crystal & space group & case & method & remark & result & measured \\
\hline
Zr$_3$Cu$_4$Si$_4$ & Immm, orthorhombic & axes labelled in order of increasing length, a to c & r2SCAN & - & lattice constant a 3.926 Å; lattice constant b 6.370 Å; lattice constant c 13.062 Å & - \\
Mg2Rh5GeB2 & P4/mbm & - & r2SCAN & - & lattice constant a 9.332 Å; lattice constant c 2.909 Å & a = 9.317, c = 2.906 Å (diffraction) \\
zinc blende GaN with compensating cation and N vacancies on 4.17% and 4.17% of their respective sites & - & variable-cell relaxation to zero stress, Ga$_{46}$N$_{46}$ supercell & r2SCAN & - & lattice constant a 4.513 Å & - \\
germanium-alloyed rutile TiO$_2$ containing 5 Ge in place of Ti per 8 formula units & - & one quasi-random cell, stress-free, space group Immm, the ideal rutile cell's axes a ≤ b & LDA & not checked against measurements & lattice constant a 4.450 Å; lattice constant b 4.450 Å; lattice constant c 2.894 Å; volume per formula unit 28.65 Å³; largest deviation of a cell angle from 90° 0.1 degrees & - \\
B1-SrO/B1-BaO (111) superlattice & - & cation planes per layer: 2/1, stress: 0, space group: P$\bar{3}$m1, axes: pseudocubic, a ≤ b ≤ c & r²SCAN+rVV10 & not checked against measurements & lattice constant a 5.268 Å; lattice constant b 5.268 Å; lattice constant c 5.268 Å; volume per formula unit 36.55 Å³; largest deviation of a cell angle from 90° 0.2 degrees & - \\
SrTiO$_3$-based perovskite alloy with 1 Na on the Sr sublattice and 1 F on the O sublattice per 4 formula units & - & lowest-energy configuration found, zero stress, space group Cm, pseudocubic axes with a ≤ b ≤ c & PBEsol & not checked against measurements; its symmetry isn't settled & lattice constant a 3.851 Å; lattice constant b 3.899 Å; lattice constant c 3.908 Å; volume per formula unit 58.69 Å³; mean bond angle at the anions that join octahedra 167.1 degrees; largest deviation of a cell angle from 90° 0.2 degrees & - \\
wurtzite GaN with 25% Sc on the cation sublattice & - & (0001) film, equibiaxial strain +1%, one SQS realization, cell contents Ga$_{36}$Sc$_{12}$N$_{48}$ & r²SCAN+rVV10 & not checked against measurements & lattice constant a 3.300 Å; lattice constant c 5.145 Å & - \\
perovskite BaTiO3 with 1 Al for Ti and 1 Ta for Ti in 8 formula units & - & lowest arrangement found, stress-free, space group Cm, pseudocubic axes a ≤ b ≤ c & r²SCAN+rVV10 & not checked against measurements & lattice constant a 3.993 Å; lattice constant b 3.993 Å; lattice constant c 4.005 Å; volume per formula unit 63.84 Å³; mean bond angle at the anions that join octahedra 175.1 degrees; largest deviation of a cell angle from 90° 0.1 degrees & - \\